Y2Zr2O7 (space group Fd-3m), neutral Y vacancy, 44-atom cell, from the pure elements; GGA-PBEsol; defect formation energy: 14.1 eV
CoNiSi4 (space group P4/nmm), Ge substituting for Si (next to 2 Co, 2 Ni and 6 Si), 1 in 32; r2SCAN meta-GGA; substitution energy: 0.7 eV
tantala (Ta2O5) (space group Cmmm), (0 1 0) slab, 19.5 Å film; HSE06@PBE; electron affinity: 4.0 eV; vs experiment: Ta2O5 (phase not stated): electron affinity = 3.3 eV
Ga4PN3 (space group P-43m), Se substituting for N, 1 in 12; r2SCAN meta-GGA; lattice constant a: 4.820 Å; mean distance from the doped site to its 4 nearest neighbours: 2.441 Å; change in volume per atom: 4.727 %
K4CdAsP (space group R3m); PET-OMat-S (machine-learned potential); volume: 38 Å³/atom
GeSi4C (0 1 0) surface (space group Imm2), 7.3 Å film; revPBE (remark: doubtful: it includes the strain energy of another functional's geometry); surface energy: 1.2 J/m2
LaCu2Si2 (1 0 0) surface (space group I4/mmm), 8.2 Å film; GGA-PBE (remark: doubtful: it includes the strain energy of another functional's geometry); surface energy: 1.4 J/m2
AgPt3Au2 (1 0 0) surface (space group C2), 9.3 Å film; r2SCAN meta-GGA; calculated band gap: 0.0 eV
LaCuGe (11-20) surface (space group P6_3/mmc), 6.4 Å film; GGA-PBEsol; surface energy: 1.4 J/m2
CsNa2BO3, (100)-cut slab, about 9 Å thick, with Se for the outermost O; PBE0@PBE; electron affinity: 1.2 eV
SrAuAs (space group Cmcm), Si substituting for As, under +3% of biaxial strain in the (10-10) plane (on the ordered crystal's own axes), 1 in 8; GGA-PBE; lattice constant a: 4.660 Å; lattice constant b: 7.632 Å; lattice constant c: 8.864 Å; mean distance from the doped site to its 3 nearest neighbours: 2.466 Å; change in volume per atom: -0.957 %
CsMgCl3, (11-20) film, about 7 Å thick (on the ordered crystal's own axes); PBE0@PBE; ionization energy: 8.2 eV
HfSn3O8 (space group C2/m), neutral missing Sn atom (site 1 of 2), 36-atom cell, from the pure elements; GGA-PBEsol; defect formation energy: 12.6 eV
BN (space group P-6m2), sheet, 1 layer; revPBE; calculated smallest direct gap: 4.727 eV; vs experiment: BN (hexagonal (layered), P63/mmc): smallest direct gap = 6.42 eV (film, 300 K, photocurrent excitation spectroscopy)
Cu6SeS5 (space group P3m1), neutral Cu vacancy (site 1 of 6), 36-atom cell; DFT-LDA; density of states within about 0.4 eV of the Fermi level: 0.362 states/eV per atom
Ta3HfMn2Sb2 (space group Pm); GGA-PBE; density of states within about 0.4 eV of the Fermi level: 0.688 states/eV per atom; spin polarisation near the Fermi level: 4.38 %; largest spin moment on one atom: 1.960 μB; energy of mixing from Ta3Mn3Sb2 and Ta3Hf3Sb2 in the Pmm2 structure: -46.04 meV/atom
ordered Cd0.5Zn0.5O (space group R3m), As substituting for O (next to 3 Cd and 1 Zn), 1 in 14; MACE-MPA-0 (machine-learned potential); substitution energy: 4.1 eV
SnTi2O6 (space group C2), neutral interstitial H, 36-atom cell; r2SCAN+D3(BJ)-ATM; net spin moment of the cell: 1 μB; largest spin moment on one atom: 0.130 μB
NbMo2 (0001) surface (space group P-3m1), 14.0 Å film; GGA-PBE; work function: 3.9 eV
chromium(III) telluride (Cr2Te3) (space group R-3); PET-OMat-S (machine-learned potential); shear modulus (Hill average): 26.40 GPa; Young's modulus (Hill average): 62.72 GPa; elastic constant C11: 70.78 GPa; elastic constant C12: 16.98 GPa; elastic constant C13: 19.48 GPa; elastic constant C33: 50.79 GPa
Fe6Co4NiPt (space group C2/m); WC; calculated band gap: 0.0 eV
K6NbSbSe8 (space group R3); GGA-PBE; mean electron mass: 0.53 m_e
SnSi2CGe2 (space group Imm2); GGA-PBEsol; energy of formation: 0.4 eV/atom
Pt2Mo-type MoNi2; GGA-PBEsol; density of states within about 0.2 eV of the Fermi level: 0.712 states/eV per atom; mean Fermi velocity: 3.825 10⁵ m/s